r2SCAN run on hexagonal perovskite BaVS3 finished: volume per atom = 22 Å^3/atom; vs expt.: volume = 21.97 Å³/atom (diffraction)
HSE06 + SOC run on Ag2BiScS4 in P2/m, monoclinic, electrons as charge carriers finished: Seebeck coefficient α for a doping density of 1e+18/cm³ at 900 K = -662 μV/K, Seebeck coefficient α for a doping density of 1e+19/cm³ at 900 K = -473 μV/K, Seebeck coefficient α for a doping density of 1e+20/cm³ at 900 K = -285 μV/K, Seebeck coefficient α for a doping density of 1e+21/cm³ at 900 K = -126 μV/K
r2SCAN run on AgMg2InS4 in Cm, monoclinic finished: volume per atom = 24 Å^3/atom
r2SCAN+rVV10 run on Bi2MnSe4 in C2/m, monoclinic (remark: without LO-TO splitting) finished: highest phonon wavenumber at q = 0 (without LO–TO splitting) = 219 cm⁻¹
r2SCAN run on CuRu3O12 in R3c, rhombohedral finished: ⟨ωph⟩ = 367 cm⁻¹, Debye temperature from the mean phonon frequency = 704 K, widest gap in the phonon density of states = 396 cm⁻¹, energy of zero-point lattice vibrations = 68.2 meV/atom, cV(298 K) = 0.534 J g⁻¹ K⁻¹
r2SCAN run on Ba2LaNbO6 in C2/m, monoclinic finished: vibrational frequency with the highest IR intensity = 161 cm⁻¹, intensity of the strongest IR band = 1792 km/mol, total integrated IR intensity = 13597 km/mol, maximum polar-mode LO frequency ωLO = 664 cm⁻¹
r2SCAN+rVV10 run on MnGa2Te3S in P1, triclinic, T = 300 K finished: median mean free path of heat-carrying phonons = 88 nm, median vg (heat carriers) = 1.8 km/s, median phonon lifetime (heat-carrying modes) = 43 ps
r2SCAN run on Ba3Al2N4 in C2/c, monoclinic, T = 300 K finished: upper cut-off frequency enclosing 50% of the integrated spectral thermal conductivity κ(ω) for 100 nm grains = 84 cm⁻¹, upper cut-off frequency enclosing 90% of the integrated spectral thermal conductivity κ(ω) for 100 nm grains = 410 cm⁻¹